Computed values

Crystal	Symmetry	Case	Functional	Remark	Result	measured
La2Cu4GeSb3	P-4m2	-	HSE06 hybrid DFT	doubtful: it includes the strain energy of another functional's geometry	enthalpy of formation -0.66 eV per atom	-
Pd$_{2}$Bi intermetallic	No. 36	lattice parameters set to Pd$_{2}$Sb values	r2SCAN meta-GGA	-	Debye temperature Θ$_{D}$ from the average sound velocity 214.9 K	-
C30H36Br2N2O4	P-1	-	optB88-vdW	doubtful	direction-averaged hole mass m$_{h}$ (harmonic mean) 3.755 m0	-
zirconium germanide (Zr$_{3}$Ge)	No. 223	-	HSE06 hybrid DFT	-	DOS within ~0.2 eV of E$_{F}$ 0.873 states/eV per atom	-
tantalum niobium vanadium nitride (Ta$_{2}$Nb$_{2}$VN$_{5}$)	No. 187	-	SCAN	-	DOS within ~0.2 eV of E$_{F}$ 0.068 states/eV per atom	-
CuAl2-type Cr$_{2}$B	-	at 3 GPa	HSE06 hybrid DFT	-	DOS within ~0.2 eV of E$_{F}$ 0.373 states/eV per atom	-
Fe$_{5}$Co$_{6}$In intermetallic	No. 71	+0.8% isotropic strain within the (001) plane	r2SCAN meta-GGA	-	DOS within ~0.4 eV of E$_{F}$ 0.261 states/eV per atom; near-E$_{F}$ spin polarization 11.75 %; maximum spin magnetic moment on a single atom 3.118 μ_B; elastic strain energy 1.905 meV per atom; direction-averaged in-plane stress σ$_{ip}$ (positive for tension) 3.122 GPa	-
aluminum palladium telluride (AlPd$_{6}$Te)	No. 123	lattice parameters set to ScPd$_{6}$Te values	r2SCAN meta-GGA	-	DOS within ~0.2 eV of E$_{F}$ 0.558 states/eV per atom; VRH shear modulus G 35.39 GPa; Hill-averaged Young's modulus 97.29 GPa; elastic tensor component C$_{11}$ 170.9 GPa; elastic tensor component C$_{12}$ 114.1 GPa; elastic tensor component C$_{13}$ 108.7 GPa	-
AgGaSeSO$_{8}$	No. 12	C2/m-type order, 100% pairs of dissimilar atoms	MACE-MPA-0+D3(BJ) (machine-learned potential)	-	cell volume per atom 13.4 Å³/atom	-
BaCa$_{2}$Al$_{2}$Ga$_{2}$ intermetallic	No. 166	-	PET-OMat-S (machine-learned potential)	-	cell volume per atom 27.8 Å³/atom	-
AgPt$_{4}$Zn$_{3}$ intermetallic	No. 139	lattice parameters set to MgPt$_{4}$Zn$_{3}$ values	DFT-LDA	-	calculated band-gap energy 0.00 eV	-
Cu$_{2}$FeSiS$_{4}$	No. 31	spin spiral with a rotation angle of 90°	DFT (PBEsol)	doubtful	total energy with respect to the ferromagnetically initialised state -36.32 meV per Fe atom	-
HfPt7	I4/mmm	-	MACE-MPA-0 (machine-learned potential)	-	VRH shear modulus G 75.97 GPa; Hill-averaged Young's modulus 205.8 GPa; elastic tensor component C$_{11}$ 309.3 GPa; elastic tensor component C$_{12}$ 208.9 GPa; elastic tensor component C$_{13}$ 193.4 GPa; elastic tensor component C$_{33}$ 312.6 GPa	-
C2H10N2O5	P21212	+1.6% biaxial strain in the (100) plane	r2SCAN+D3(BJ)	-	electron effective mass m* 1.79 m0	-
Y$_{2}$Ir$_{2}$Co intermetallic	No. 71	-	N12	-	magnetic moment per atom 0.20 μB per atom	-
strontium magnesium indium germanide (SrMg$_{2}$InGe)	No. 107	-	r2SCAN meta-GGA	-	unit-cell parameter a 4.574 Å; c lattice constant 12.15 Å; ρ$_{calc}$ 4.229 g/cm3; nearest-neighbor distance averaged over all atoms 2.888 Å; shortest center-to-vertex distance in the Mg coordination polyhedron 2.775 Å; maximum first-shell Mg–neighbour separation r$_{max}$ 3.234 Å	-
Zr2SSe3	-	sheet	DFT (PBEsol)	-	calculated band-gap energy 0.36 eV	-
Bi$_{2}$SbGaS$_{6}$	No. 160	at 1.5 GPa	r2SCAN+D3(BJ)	-	direction-averaged hole mass m$_{h}$ (harmonic mean) 0.553 m0	-
chalcopyrite AgGaTe$_{2}$	-	uniaxial strain ∥ [110]: -1%	r2SCAN meta-GGA	-	direction-averaged hole mass m$_{h}$ (harmonic mean) 0.167 m0; elastic strain energy 0.510 meV per atom; uniaxial stress (+ tensile, − compressive) -0.506 GPa	-
tantalum boride (Ta$_{3}$B$_{2}$)	No. 127	uniaxial strain ∥ [100]: +1.5%	r2SCAN meta-GGA	-	DOS within ~0.2 eV of E$_{F}$ 0.246 states/eV per atom; elastic strain energy 4.236 meV per atom; uniaxial stress (+ tensile, − compressive) 7.182 GPa	-
tantalum oxide (Ta$_{2}$O$_{5}$)	No. 12	(010) plane strained biaxially by -2.25%, remaining dimensions unchanged	HSE06 hybrid DFT	-	nearest-neighbor distance averaged over all atoms 1.862 Å; shortest center-to-vertex distance in the Ta coordination polyhedron 1.848 Å; maximum first-shell Ta–neighbour separation r$_{max}$ 2.038 Å	-
VCo$_{3}$ intermetallic	No. 139	-	DFT (PBEsol)	-	cell volume per atom 10.6 Å³/atom	VCo3 (P6/mmm): volume 11.21 Å³/atom (diffraction)
cadmium rhodium fluoride (CdRhF$_{6}$)	No. 148	-	DFT (PBEsol)	-	enthalpy of formation -1.74 eV per atom	-
C$_{4}$H$_{8}$I$_{4}$Sn	No. 114	at 6 GPa	CHGNet 0.3.0+D3(BJ) (machine-learned potential)	without LO-TO splitting	ω$_{max}$(Γ) 3097 1/cm	-
Rb6GaBAs4	C2	on the lattice of Cs6GaBAs4	r2SCAN+D3(BJ)	-	calculated E$_{g}$^dir 1.440 eV	-
ZnIn8	I4/mmm	-	r2SCAN meta-GGA	-	cell volume per atom 25.0 Å³/atom	-
titanium tantalum germanide (TiTa$_{2}$Ge$_{2}$)	No. 127	-	PET-OMAD-S (machine-learned potential)	-	elastic tensor component C$_{44}$ 114.9 GPa; polycrystalline Poisson's ratio ν (Hill average) 0.264; longitudinal wave speed c$_{L}$ in a polycrystal 5.101 km/s; isotropic aggregate V$_{S}$ 2.887 km/s; Debye temperature Θ$_{D}$ from the average sound velocity 379.4 K	-
MnAgTl2Te4	I-42m	-	r2SCAN meta-GGA	without LO-TO splitting	ω$_{max}$(Γ) 189 1/cm	-
C34H42N6NiS4	P-1	at 0.5 GPa	r2SCAN+D3(BJ)	-	unit cell dimension b 8.139 Å; ρ$_{calc}$ 1.439 g/cm3; nearest-neighbor distance averaged over all atoms 1.164 Å; shortest center-to-vertex distance in the Ni coordination polyhedron 2.135 Å; maximum first-shell Ni–neighbour separation r$_{max}$ 2.155 Å; relative volume variation -4.731 %	-
Mn2CoSi	F-43m	-	r2SCAN meta-GGA	doubtful: the cell is unstable against strain in DFT	elastic tensor component C$_{11}$ 67.55 GPa; elastic tensor component C$_{12}$ 124.3 GPa; elastic tensor component C$_{44}$ 49.24 GPa	-
NF	No. 2	-	HSE06 hybrid DFT	-	calculated band-gap energy 6.12 eV	-
hafnium zirconium lead arsenide (HfZr$_{3}$Pb$_{2}$As$_{2}$)	No. 164	P$\bar{3}$m1-type order, 17% pairs of dissimilar atoms	PET-OMat-S (machine-learned potential)	-	enthalpy of formation -0.63 eV per atom	-